* TlCoBiCl6 (P312): r2SCAN+rVV10 calculated bandgap 1.65 eV
* Ni$_{2}$AuSe$_{3}$ (No. 164), point defect $\mathrm{Ag_{Au}}$, 1 in every 6 substituted: HISS mean density of states in a window of roughly ±0.4 eV centred on E$_{F}$ 0.131 states/eV per atom
* Pd3Sb2 (Ibam), (010) surface, 5.4 Å film: r2SCAN+rVV10 WF 4.40 eV
* TiMoAuAl (No. 47), point defect $\mathrm{Al_{Ti}}^{0}$, 32-atom supercell, elemental reference states: PET-OMat-S (machine-learned potential) ΔE$_{f}$ 0.38 eV
* WC-type NbN (P-6m2), Re substituting for Nb, 1 in 18: MACE-MPA-0 (machine-learned potential) substitutional energy 2.71 eV
* NbSe$_{2}$ (No. 194), point defect $\mathrm{Ru_{Nb}}$ (site 2 of 2), 1 in every 16 substituted: r2SCAN+SOC mean density of states in a window of roughly ±0.4 eV centred on E$_{F}$ 0.490 states/eV per atom
* LaIrAl (No. 189): DFT (PBEsol) minimum optical phonon frequency ω$_{min}$ at the Γ point (imaginary modes negative) 68.21 cm-1
* TaFe2Pt (I-4m2): MACE-MPA-0 (machine-learned potential) incompressibility 211 GPa
* MoRu$_{6}$ (No. 12), (001) face, 11.9 Å thick layer: DFT (PBEsol) surface energy σ 3.27 J m-2
* Zr2TiIr2In3 (Amm2): MACE-MPA-0 (machine-learned potential) minimum optical phonon frequency ω$_{min}$ at the Γ point (imaginary modes negative) 64.21 cm-1
* Zr$_{2}$MnRh (No. 123), (110) face, 6.8 Å thick layer: DFT (PBEsol) DOS spin polarization near E$_{F}$ -46.30 %, maximum local spin moment 2.313 Bohr magnetons
* V$_{7}$Al (No. 166), point defect $\mathrm{Ga_{Al}}$, 1 in every 4 substituted: DFT (r2SCAN) a 8.511 angstrom, unit-cell parameter c 10.32 angstrom, average distance from the dopant site to its 14 nearest neighbors 2.799 angstrom, per-atom volume change ΔV/V$_{0}$ -0.184 %
* ordered Sn$_{0.25}$Ge$_{0.75}$SeS (No. 1): SevenNet-l3i5+D3(BJ) (machine-learned potential) Voigt–Reuss–Hill shear modulus 8.33 GPa, VRH-averaged elastic modulus E 21.59 GPa, frequency of the highest optical mode at Γ in the computed cell 388.6 cm-1, mixing enthalpy with respect to Pc GeSeS and Pc SnSeS 1.207 meV per atom, Poisson's ratio (Voigt–Reuss–Hill average) 0.296
* VCr$_{2}$Mn (No. 216), (110) face, 8.0 Å thick layer: DFT (PBEsol) (remark: doubtful) mean density of states in a window of roughly ±0.2 eV centred on E$_{F}$ 0.930 states/eV per atom, DOS spin polarization near E$_{F}$ 2.18 %, maximum local spin moment 1.245 Bohr magnetons
* ZnAl (No. 123), (110) face, 7.9 Å thick layer: DFT (PBEsol) calculated bandgap 0.00 eV
* MgMnBi$_{2}$S$_{4}$Cl$_{2}$ (No. 12): N12-SX (remark: not the ground state) magnetization M 0.50 μ_B/atom
* Cd$_{3}$SeTe$_{2}$ (No. 9), point defect $\mathrm{P_{Se}}$, 1 in every 6 substituted: DFT (PBEsol) calculated max. energy gap near E$_{F}$ 0.547 eV, calculated E$_{LUMO}$ − E$_{HOMO}$ 0.000 eV
* CuC2N3 (Cmcm): r2SCAN+D3(BJ) a 3.370 angstrom, b lattice parameter 5.788 angstrom, unit-cell parameter c 15.59 angstrom; vs lab value: a = 3.563, b = 6.111, c = 15.259 Å (293 K, powder X-ray diffraction, on the paper's own axes)
* LaAuN (No. 129), (100) face, 7.3 Å thick layer: TM WF 3.02 eV
* Ca$_{2}$Pt$_{3}$PdSi$_{4}$ (No. 21), point defect $\mathrm{Ge_{Si}}$ (site 2 of 3), 1 in every 12 substituted: PET-OMat-S (machine-learned potential) substitutional energy 0.42 eV
* D022 VAl$_{3}$ (No. 139), point defect $\mathrm{W_{Al}}$ (site 2 of 2), 3.7% W doping: rMS-RPBEl mean density of states in a window of roughly ±0.4 eV centred on E$_{F}$ 0.395 states/eV per atom
* Y3PdNiCuAl3 (P3), neutral Ni-on-Al antisite, 27-atom cell: HSE12 mean density of states in a window of roughly ±0.4 eV centred on E$_{F}$ 0.497 states/eV per atom
* α-Al, point defect $\mathrm{Ta_{Al}}$, 6.25% Ta doping: MN15-L mean density of states in a window of roughly ±0.4 eV centred on E$_{F}$ 0.413 states/eV per atom
* La$_{2}$PdZnO$_{6}$ (No. 148): hybrid DFT (HSE06) calculated max. energy gap near E$_{F}$ 3.022 eV, calculated E$_{LUMO}$ − E$_{HOMO}$ 3.022 eV